Computed values

Calculations on YMgRh2 (Fm-3m) with r²SCAN yield a R at λ = 450 nm of 49 %, a R at λ = 550 nm of 58 %, a R at λ = 633 nm of 58 % and a R at λ = 650 nm of 57 %. With r²SCAN, we obtain for BaYPt2 (P4/mmm) a Ba-5d N(E_F) per eV per Ba atom of 0.51, an Y-4d N(E_F) per eV per Y atom of 0.55 and a Pt-5d N(E_F) per eV per Pt atom of 0.12. Calculations on Au5Si (P1) with r²SCAN yield a calculated energy gap of 0.00 eV. With HSE06, we obtain for BaPbGeO4 (P212121) a calculated direct gap E_g^dir of 4.81 eV, a calculated E_g (with SOC) of 4.42 eV and a calculated direct gap E_g,dir with spin-orbit coupling included of 4.44 eV. Calculations on UPt2Si2 (C2/m) with r²SCAN yield a largest sphere-integrated spin magnetisation of 2.36 Bohr magnetons. Measurements on UPt2Si2 (tetragonal CaBe2Ge2-type, P4/nmm) find an ordered moment of 1.93 μB (single crystal, for U, 2.3 K, unpolarized neutron diffraction). With r²SCAN, we obtain for NiAuIn4 (P4/mmm) a cell volume per atom of 21.5 Å³/atom. Calculations on K3Cr(O2)4 (I-42m) with r²SCAN yield a K_0 of 40 GPa. With r²SCAN, we obtain for LaPd4Bi (F-43m) a total magnetic moment per atom of 0.08 μB/atom. With r²SCAN, we obtain for HfZrTiNi4As4 (Pm) a cell volume per atom of 15.4 Å³/atom. Calculations on Ruddlesden–Popper Sr3Ir2O7 (I4/mmm) with r²SCAN yield an unscreened Drude plasma energy of 2.82 eV, a lowest principal unscreened plasma frequency of 0.19 eV, a ħω of the lowest plasmon of 1.48 eV, an optical transparency window width ΔE above the plasmon of 0.79 eV, an opaque-surface solar absorptance α_sol of 70 % and a light transmittance τ_v of a 10 nm layer of 87 %. With r2SCAN+rVV10, we obtain for Ca2Sc2Sb2P (I4/mmm) a P 3p PDOS per atom integrated over occupied states of 4.2 and an occupied P 3p band centre relative to E_F of -3.96 eV. Calculations on La6MgAg5 (Immm) with r²SCAN yield a wavelength at the reflectance minimum of 580 nm and a R_min at the reflectivity dip of 50 %. Calculations on Ti2Ni2Ag (P4/mbm) with r²SCAN yield a modulus of elasticity in shear of 61.3 GPa, a Young's modulus (Y) of 163 GPa, a Poisson's coefficient ν of 0.33, a D_calc of 7.56 g/cm^3, a B of 155 GPa and a universal anisotropic index of 0.17. With r²SCAN, we obtain for Na4LiCl5 (C2/m) a cell volume per atom of 21.0 Å³/atom. Calculations on RbSb3Se5 (P21/c) with r2SCAN+SOC yield a SOC-induced valence-band spin splitting of 0.00 meV, a spin-splitting parameter α of the valence band of 0.00 eV Å, a spin-orbit-induced spin splitting in the conduction band of 0.00 meV and a conduction-band spin-splitting coefficient α of 0.00 eV Å. With HSE06, we obtain for AgSnGeO5 (C2/c) a calculated energy gap of 2.18 eV.